DFT results

PBEsol run on Ga3PAs2 (P63mc), (10-10) surface, t_film = 3.4 Å finished: electron affinity χ = 3.55 eV
PBE+D3(BJ) run on tiemannite (HgSe), (110) surface, t_film = 8.9 Å finished: electron affinity χ = 4.77 eV
PBEsol run on ZnTe (F-43m), (110) surface, 19.3 Å film finished: ionization potential = 5.12 eV [experimental value: ionisation energy 5.76 eV ((110) face)]
PBE run on Mg17La2 (P63/mmc), In at the Mg position (12-fold site), 1 in every 34 substituted finished: energy of substitution = -0.53 eV
PBE+D3(BJ) run on HfMoS2Te2 (P3m1) finished: cell volume per atom = 22.4 Å3/atom
PBEsol run on CuGaSSe (I212121), neutral Se interstitial, 32-atom cell finished: largest displacement of a host atom = 0.963 Å
LDA run on BN (Fmm2) finished: cell volume per atom = 8.6 Å3/atom [experimental value: BN (F-43m): volume 5.91 Å³/atom (diffraction)]
r²SCAN run on AlB2-type HfB2 (P6/mmm), (11-20) surface, t_film = 9.4 Å finished: average distance from each atom to its closest neighbor = 2.007 Å, film thickness t from the outermost nuclear positions = 7.959 Å, minimum interatomic distance = 1.729 Å